{"formula": "LaO6Sc2Y", "sg": "#6", "xc": "GGA-PBE", "lattice constant a [Å]": 6.162, "cell parameter along the b axis [Å]": 3.639, "lattice parameter c [Å]": 6.199, "density ρ [g/cc]": 4.955, "average nearest-neighbor distance ⟨d_NN⟩ [Å]": 2.129, "lattice angle β of the conventional cell [°]": 94.15}
{"formula": "ScGaAl2N4", "sg": "P3m1", "xc": "DFT-LDA", "CBM effective mass [mₑ]": 0.88}
{"formula": "Hg3SnSe2Te2", "sg": "Pmmm", "xc": "GGA-PBEsol", "electronic DOS in a window of about ±0.2 eV centered on the Fermi energy [states/eV per atom]": 0.297}
{"formula": "rutile hafnium dioxide", "xc": "GGA-PBEsol", "polycrystalline shear modulus in the Voigt-Reuss-Hill approximation [GPa]": 103.0, "isotropic Young's modulus in the Voigt–Reuss–Hill (VRH) scheme [GPa]": 267.6, "C11 [GPa]": 275.1, "C12 [GPa]": 196.2, "C13 [GPa]": 152.2, "observed": "HfO2 (P21/c): shear modulus = 109.2 GPa (powder, sonic resonance at room temperature); HfO2 (phase not stated): Young's modulus = 220 GPa"}
{"formula": "ordered W0.5Mo0.5Se2", "sg": "#51", "case": "+0.5% biaxial strain in the (001) plane", "xc": "PBE+D3(BJ)", "mean atomic volume [Å³/atom]": 20.0}
{"formula": "Al2As4Ga3Sb", "sg": "#160", "xc": "GGA-PBEsol", "lattice constant a [Å]": 4.074, "lattice parameter c [Å]": 49.96, "density ρ [g/cc]": 4.748, "average nearest-neighbor distance ⟨d_NN⟩ [Å]": 2.470, "distance from aluminum to the closest atom in its first coordination shell [Å]": 2.468, "largest Al–ligand distance in the first coordination shell [Å]": 2.661}
{"formula": "GeO8TiZr2", "sg": "#8", "case": "+3% biaxial strain in the (100) plane, other dimensions held", "xc": "GGA-PBEsol", "total energy per atom referenced to zero strain [meV/atom]": 21.58, "mean in-plane normal stress in the tension-positive convention [GPa]": 8.297}
{"formula": "CaCl4Zn", "case": "two-dimensional crystal, +3% biaxial strain in its plane", "xc": "HSE06@PBE", "CBM depth below vacuum [eV]": 3.61}